First-principles data

Crystal	Space group	Case	Theory	Remark	Result	experimental value
Ta2Na2Se3S	#156	-	DFT-HSE06	-	calculated smallest direct gap 1.529 eV; hole mass (harmonic mean over directions) 0.605 m_e	-
PdCs2S2	#36	(100)-plane biaxial strain: -2.4%	DFT-HSE06	-	calculated smallest direct gap 2.509 eV; energy relative to the unstrained cell 7.877 meV/atom; mean in-plane stress, positive in tension -1.740 GPa	-
AuCu3S2	#155	uniaxial [0001] strain of +1.5%	vdW-DF	-	calculated smallest direct gap 1.575 eV	-
Zn2CdTe3	#156	-	B1WC	-	calculated smallest direct gap 1.772 eV	-
Cd4Mg3Se7	#160	keeping the Mg3Zn4Se7 lattice	DFT-HSE06	-	calculated smallest direct gap 2.145 eV; hole mass (harmonic mean over directions) 0.426 m_e	-
rhombohedral TaBiBa2O6	-	uniaxial [11-20] strain of -2.4%	HSE06@PBE	doubtful: the cells may differ in a second way, such as a distortion that only some of them made, so their differences needn't come from the stated change	calculated smallest direct gap 3.583 eV	TaBiBa2O6 (R-3): band gap = 3.2 eV (film, 40 nm, optical absorption)
ordered In0.25Al0.75N	#6	(001)-plane biaxial strain: +3%	GW (G0W0 from PBE)	-	calculated smallest direct gap 3.207 eV	-
GeC	P3m1	-	DFT (LDA)	-	calculated smallest direct gap 3.537 eV	-
Zn5BeTe6	#156	-	DFT-r2SCAN	-	calculated smallest direct gap 1.994 eV	-
C10H10Au2Cl2N2O2	#2	-	HSE06+D3	-	calculated smallest direct gap 3.202 eV	-
c-hafnium(IV) nitride	-	uniaxially strained by +2.4% along [111], zero transverse strain	HISS	-	calculated smallest direct gap 2.464 eV; hole mass (harmonic mean over directions) 0.560 m_e; energy relative to the unstrained cell 6.544 meV/atom; uniaxial stress, positive in tension 7.495 GPa	unstrained Hf3N4 (I-43d): band gap = 1.8 eV (at an unstated temperature, by x-ray absorption and emission)
ScKC2O6	#148	keeping the KTlC2O6 lattice	DFT-HSE06	-	calculated smallest direct gap 5.935 eV; median energy of the optical transitions 12.61 eV	-
ScGe2SbTe5	#156	2 GPa	evGW0@r²SCAN	doubtful	calculated smallest direct gap 0.437 eV	-
ZnBa2S3	#62	(001)-plane biaxial strain: +0.8%	DFT-HSE06	-	calculated smallest direct gap 2.926 eV; hole mass (harmonic mean over directions) 0.763 m_e; energy relative to the unstrained cell 0.874 meV/atom; mean in-plane stress, positive in tension 0.644 GPa	unstrained ZnBa2S3 (Pnma): band gap = 3.18 eV (powder, optical absorption spectrum)
barium nickelate	#186	+2% biaxial (10-10) strain at constant perpendicular cell length	DD-PBE0	-	calculated smallest direct gap 3.070 eV	-
CH3Cl3Sn	#62	1 GPa	r²SCAN+D3(BJ)	-	calculated smallest direct gap 4.169 eV	-